{"formula": "YGaN2", "sg": "P4/mmm", "xc": "DFT (PBEsol)", "G_H [GPa]": 106.0, "Hill-averaged Young's modulus [GPa]": 261.7, "elastic stiffness coefficient c11 [GPa]": 322.3, "elastic stiffness coefficient c12 [GPa]": 68.05, "elastic stiffness coefficient c13 [GPa]": 100.8, "elastic stiffness coefficient c33 [GPa]": 296.1}
{"formula": "otavite (cadmium(II) carbonate)", "sg": "R-3c", "xc": "CHGNet 0.3.0 (machine-learned potential)", "G_H [GPa]": 21.91, "Hill-averaged Young's modulus [GPa]": 60.29, "elastic stiffness coefficient c11 [GPa]": 138.8, "elastic stiffness coefficient c12 [GPa]": 85.16, "elastic stiffness coefficient c13 [GPa]": 67.29, "elastic stiffness coefficient c33 [GPa]": 74.42}
{"formula": "Pt6Ge2Si", "sg": "P-6", "xc": "PET-OMat-S (machine-learned potential)", "G_H [GPa]": 21.85, "Hill-averaged Young's modulus [GPa]": 62.99, "elastic stiffness coefficient c11 [GPa]": 204.8, "elastic stiffness coefficient c12 [GPa]": 191.5, "elastic stiffness coefficient c13 [GPa]": 156.0, "elastic stiffness coefficient c33 [GPa]": 200.9}
{"formula": "Pt2Pd2GeSi3", "sg": "Pm", "xc": "SevenNet-0 (machine-learned potential)", "G_H [GPa]": 22.52, "Hill-averaged Young's modulus [GPa]": 64.07}
{"formula": "hafnium germanate", "sg": "I-4m2", "xc": "SevenNet-l3i5 (machine-learned potential)", "G_H [GPa]": 55.36, "Hill-averaged Young's modulus [GPa]": 149.6, "elastic stiffness coefficient c11 [GPa]": 283.7, "elastic stiffness coefficient c12 [GPa]": 86.64, "elastic stiffness coefficient c13 [GPa]": 130.3, "elastic stiffness coefficient c33 [GPa]": 240.8}
{"formula": "Fe5Pt3", "sg": "Im-3m", "xc": "EAM (force field)", "G_H [GPa]": 87.66, "Hill-averaged Young's modulus [GPa]": 236.3, "elastic stiffness coefficient c11 [GPa]": 329.0, "elastic stiffness coefficient c12 [GPa]": 222.9, "elastic stiffness coefficient c44 [GPa]": 122.8, "Poisson's ratio (Voigt–Reuss–Hill average)": 0.347}
{"formula": "YScAlN3", "sg": "P3m1", "xc": "DFT (PBEsol)", "G_H [GPa]": 122.4, "Hill-averaged Young's modulus [GPa]": 305.8, "elastic stiffness coefficient c11 [GPa]": 371.8, "elastic stiffness coefficient c12 [GPa]": 131.5, "elastic stiffness coefficient c13 [GPa]": 97.79}
{"formula": "CuSn", "sg": "P63/mmc", "case": "lattice fixed to that of AuSn", "xc": "PET-OMat-S (machine-learned potential)", "G_H [GPa]": 16.70, "Hill-averaged Young's modulus [GPa]": 43.34, "elastic stiffness coefficient c11 [GPa]": 57.84, "elastic stiffness coefficient c12 [GPa]": 22.70, "elastic stiffness coefficient c13 [GPa]": 24.51, "elastic stiffness coefficient c33 [GPa]": 62.19}
{"formula": "Mg4Zn3O7", "sg": "Cm", "xc": "SevenNet-l3i5 (machine-learned potential)", "G_H [GPa]": 79.48, "Hill-averaged Young's modulus [GPa]": 204.1, "Poisson's ratio (Voigt–Reuss–Hill average)": 0.284, "polycrystalline P-wave velocity [km/s]": 7.359, "aggregate shear-wave velocity V_S [km/s]": 4.041, "Debye characteristic temperature from elastic data [K]": 625.1}
{"formula": "wurtzite indium monoarsenide", "xc": "GFN1-xTB (tight binding)", "G_H [GPa]": 14.65, "Hill-averaged Young's modulus [GPa]": 40.25, "elastic stiffness coefficient c11 [GPa]": 73.57, "elastic stiffness coefficient c12 [GPa]": 44.43, "elastic stiffness coefficient c13 [GPa]": 37.84, "elastic stiffness coefficient c33 [GPa]": 90.77, "measured": "InAs (F-43m): shear modulus 28 GPa, Young's modulus 76 GPa (polycrystal)"}
{"formula": "Mg3Y2Sb4", "sg": "P-43m", "xc": "MACE-MPA-0 (machine-learned potential)", "G_H [GPa]": 5.32, "Hill-averaged Young's modulus [GPa]": 15.32, "elastic stiffness coefficient c11 [GPa]": 65.97, "elastic stiffness coefficient c12 [GPa]": 32.13, "elastic stiffness coefficient c44 [GPa]": 1.79, "Poisson's ratio (Voigt–Reuss–Hill average)": 0.441}
{"formula": "Ga5P2As2Sb", "sg": "Imm2", "case": "lattice fixed to that of Al5P2As2Sb", "xc": "PET-MAD-S 1.6 (machine-learned potential)", "G_H [GPa]": 41.34, "Hill-averaged Young's modulus [GPa]": 101.4, "Poisson's ratio (Voigt–Reuss–Hill average)": 0.227, "polycrystalline P-wave velocity [km/s]": 4.887, "aggregate shear-wave velocity V_S [km/s]": 2.905, "Debye characteristic temperature from elastic data [K]": 336.1}
{"formula": "cubic BaTiO3", "sg": "Pm-3m", "xc": "rigid-ion Morse (force field)", "G_H [GPa]": 87.75, "Hill-averaged Young's modulus [GPa]": 223.2, "elastic stiffness coefficient c11 [GPa]": 227.4, "elastic stiffness coefficient c12 [GPa]": 130.5, "elastic stiffness coefficient c44 [GPa]": 130.5, "measured": "Young's modulus 120 GPa (cubic, ceramic, above Tc), C11 214 GPa (cubic), C12 140 GPa (cubic), C44 119 GPa (cubic); BaTiO3 (tetragonal, P4mm): shear modulus 67 GPa (293 K, polycrystal average from single-crystal data)"}
{"formula": "SiGe", "sg": "Pmm2", "xc": "GFN1-xTB (tight binding)", "G_H [GPa]": 39.83, "Hill-averaged Young's modulus [GPa]": 102.0, "Poisson's ratio (Voigt–Reuss–Hill average)": 0.281, "Vickers hardness predicted by an empirical model [GPa]": 6.015, "polycrystalline P-wave velocity [km/s]": 6.008}
{"formula": "ordered AlP0.6As0.4", "sg": "I-4m2", "xc": "PET-OMAD-S+D3(BJ) (machine-learned potential)", "G_H [GPa]": 39.02, "Hill-averaged Young's modulus [GPa]": 100.8, "elastic stiffness coefficient c11 [GPa]": 142.2, "elastic stiffness coefficient c12 [GPa]": 37.16, "elastic stiffness coefficient c13 [GPa]": 63.94, "elastic stiffness coefficient c33 [GPa]": 114.2}
{"formula": "indium monoantimonide", "xc": "r2SCAN meta-GGA", "G_H [GPa]": 22.57, "Hill-averaged Young's modulus [GPa]": 57.73, "elastic stiffness coefficient c11 [GPa]": 63.63, "elastic stiffness coefficient c12 [GPa]": 33.47, "elastic stiffness coefficient c44 [GPa]": 29.58, "Poisson's ratio (Voigt–Reuss–Hill average)": 0.279, "measured": "shear modulus 22.1 GPa (isotropic average of measured elastic constants), Young's modulus 61.9 GPa (zincblende, isotropic polycrystal average), C11 67.2 GPa (ZnS type, single crystal, adiabatic), C12 36.6 GPa (single crystal), C44 31.11 GPa (298 K), Poisson's ratio 0.298 (isotropic average of measured elastic constants)"}